Computed values

Calculations on PbCd2STe2 (Imm2, No. 44) (+0.5% biaxial strain in the (001) plane) with PET-OMAD-S (machine-learned potential) yield an energy relative to the unstrained cell of 0.149 meV/atom and a mean in-plane stress, positive in tension of 0.127 GPa.
Calculations on TiOsFeAl (F-43m, No. 216) (+1.2% biaxial strain in the (001) plane) with GGA-PBEsol yield a volume of 13.3 Å³/atom.
Calculations on PtAuAg2 (R-3m, No. 166) (-2.4% uniaxial strain along [0001]) with r²SCAN yield a calculated band gap of 0.00 eV.
With GGA-PBEsol, we obtain for FeGaO3 (P63/mmc) (spins up-up-down-down) a magnetic moment of 0.00 μB/atom. Measurements on FeGaO3 (orthorhombic Pc2_1n, Pna21) find a saturation moment per atom of 0.09 μB (ceramic, 5 K, vibrating sample magnetometry).
Calculations on Ag6InGe (Fmmm, No. 69) with SevenNet-0 (machine-learned potential) (remark: without LO-TO splitting) yield a highest zone-center phonon of 139 cm-1.
Calculations on Gd2Pd6In (P-3m1) with GGA-PBEsol yield a bulk modulus of 120 GPa.
Calculations on rhodochrosite (manganese carbonate) (R-3c, No. 167) (-1% uniaxial strain along [0001]) with LDA yield a magnetic moment of 0.00 μB/atom.
Calculations on strontium peroxide (Pnma, No. 62) (at 10 GPa) with GGA-PBEsol yield a volume of 12.6 Å³/atom. As measured, SrO2 (I4/mmm) at ambient pressure has a volume of 13.76 Å³/atom (diffraction).